DFT results

ordered Ga$_{0.5}$Al$_{0.5}$Cl$_{2}$ (P2$_{1}$/c)
functional: DFT-r2SCAN
CBM effective mass: 1.66 m₀

Ba$_{3}$Lu$_{4}$O$_{9}$ (R32)
functional: DFT-r2SCAN
heat of formation: -3.5 eV/atom

La$_{2}$NiTiO$_{6}$ (P2$_{1}$/m)
functional: r2SCAN+U with the gap of HSE06, with independent particles
thin-film extinction coefficient (k) at λ = 365 nm: 0.00
film n at 365 nm: 2.42

CuInSnS$_{4}$ (Imma)
functional: DFT-r2SCAN
density: 4.85 g/cm3
signed distance to the hull of all other phases (positive above): -17 meV/atom
cohesive energy: 3.63 eV/atom
measured: CuInSnS4 (cubic, Fd-3m): density = 4.906 g/cm³ (calculated from X-ray cell)

Cu2MgSnTe4 (I-42m)
functional: DFT-r2SCAN
volume: 30 Å3/atom

TiO(SO$_{4}$) (C2/c)
functional: DFT-HSE06
theoretical lowest direct bandgap: 4.31 eV

Zn$_{2}$Mo$_{3}$O$_{8}$ (P6$_{3}$mc)
functional: r2SCAN+U
volume: 11 Å3/atom
measured: volume = 10.94 Å³/atom (diffraction)

ScAlO$_{3}$ (P6$_{3}$cm), temperature: 900, carriers: electrons, doping: 19
functional: DFT-r2SCAN
n-type power factor anisotropy at 900 K (AMSET, best-axis peak over worst-axis value at the same doping): 1.4
maximum n-type thermoelectric figure of merit at 900 K for an assumed κ$_{L}$: 0.16
CBM deformation potential E$_{def}$: 1.8 eV
high-frequency dielectric constant used as input to AMSET: 3.8
static dielectric constant used in AMSET: 13.0
effective polar optical phonon energy: 86 meV